First-principles data

Formula, Space group, Case, Theory, Formation energy [eV/atom], lab value
Mn2O3(OH), Pmc21, -, DFT-r2SCAN, -1.8, -
CsCl-type FeSi, -, -, DFT-r2SCAN, -0.3, "FeSi (P213): formation enthalpy -78.5 kJ/mol (at 298 K, by metal solution calorimetry)"
UNi4B, P6/mmm, -, DFT-r2SCAN, -0.3, -
rhombohedral HfNi2Te2, R-3m, -, DFT-r2SCAN, -0.5, -
Na2Cu4S3, C2/m, -, DFT-HSE06, -0.6, -
Fe5O4F4, R3m, -, r2SCAN+U, -2.0, -
tetragonal AsMnNi, P4/nmm, -, DFT-PBE, -0.2, -
rhombohedral Mg8Mn3O11, R-3m, -, r2SCAN+U, -2.7, -
ScCo3, Pm-3m, -, DFT-r2SCAN, 0.0, -
CeHg2, P6/mmm, -, DFT-r2SCAN, -0.5, -
Pt3Sb, I4/mmm, -, DFT-PBE, -0.2, -
monoclinic CuPZr2, P2_1/m, -, DFT-PBEsol, -0.9, -
orthorhombic Al2BrClO2, Pmm2, -, r2SCAN+rVV10, -2.5, -
CaBiSc3Te4, P2/m, -, DFT-r2SCAN, -1.4, -
monoclinic Ag2CuMnO4, P2/m, -, DFT-PBE, -0.8, -
monoclinic I7LaRaSr, C2/m, -, r2SCAN+rVV10, -1.8, -
Ba2RhH5, P4/nmm, -, DFT-r2SCAN, -0.6, -
tetragonal FeMnO6V, P-42_1m, -, r2SCAN+U, -1.9, -
tetragonal AlO6SbSr2, P4/mmm, -, DFT-r2SCAN, -2.7, -
orthorhombic AgBr6InRb2, Pmc2_1, -, r2SCAN+rVV10, -1.3, -
MgTiRh6B, F-43m, no spin, DFT-r2SCAN, -0.6, -
Ac3SbSe2, P63/mmc, -, r2SCAN+rVV10, -1.9, -
hexagonal CsK2P, P6_3mc, -, DFT-r2SCAN, -0.3, -
LaWN3, C2/m, -, DFT-r2SCAN, -1.1, -